First-principles data

monoclinic hafnium vanadium sulfide (Hf$_{2}$VS$_{6}$) (space group C2/m) was studied in DFT (LDA), where its magnetic moment per atom equals 0.1 μB per atom.
2H-SiC (space group P63mc) (+1% uniaxial strain along [0001], other dimensions held) was studied in GFN1-xTB (tight binding), where its strain energy equals 1.604 meV per atom and its stress along the uniaxial loading direction (positive for tension) equals 4.560 GPa.
Cs2SeBr6 (space group Fm-3m) (+0.5% biaxial strain in the (001) plane) was studied in PET-OMat-S (machine-learned potential), where its V/N equals 39 A^3/atom.
A sheet of BN (+1% biaxial strain in its plane) was studied in DFT-HSE06, where its CBM depth below vacuum equals 1.0 eV.
orthorhombic yttrium cobalt silicide (Y$_{5}$Co$_{4}$Si$_{6}$) (space group Immm) was studied in DFT-PBE, where its magnetic moment per atom equals 0.0 μB per atom.
rhombohedral Li-Ag-Zn-Sn compound Li$_{4}$Ag$_{2}$ZnSn (space group R3m) was studied in PBE+D3(BJ) (remark: doubtful: it includes the strain energy of another functional's geometry), where its formation energy equals -0.3 eV/atom.
tetragonal barium zirconium tin oxide (Ba$_{3}$ZrSn$_{2}$O$_{9}$) (space group P4/mmm) (at 2 GPa) was studied in DFT-PBEsol, where its lattice constant a equals 4.145 Å, its unit-cell parameter c equals 12.36 Å, its crystallographic density D$_{x}$ equals 6.918 g/cm^3, its average distance from each atom to its closest neighbor equals 2.231 Å, its shortest O nearest-neighbour distance equals 2.046 Å and its longest O–neighbour distance in the first coordination sphere equals 2.083 Å.
Within DFT-PBE, Ga4PN3 (space group P-43m) is found to have a minimum optical phonon frequency ω$_{min}$ at the Γ point (imaginary modes negative) of 147.4 cm-1.
Within DFT-PBE, SmMn2C2 (space group Fddd) is found to have a formation energy of -0.2 eV/atom.
orthorhombic germanium difluoride (GeF$_{2}$) (space group P2$_{1}$2$_{1}$2$_{1}$) was studied in HSE06@PBE, where its theoretical band gap equals 5.2 eV.
Within MACE-MPA-0+D3(BJ) (machine-learned potential), Sr2Ta2O7 (space group Fd-3m) is found to have a V/N of 14 A^3/atom. In the lab, Sr2Ta2O7 (Cmc21) shows a volume of 13.84 Å³/atom (diffraction).
A 2D sheet of zirconium tin sulfide (ZrSnS$_{4}$) (+3% uniaxial strain in its plane, at right angles to a shortest lattice vector) was studied in DFT-PBE, where its strain energy equals 5.384 meV per atom and its σ$_{2D}$ (uniaxial, tensile positive) equals 1.510 N/m.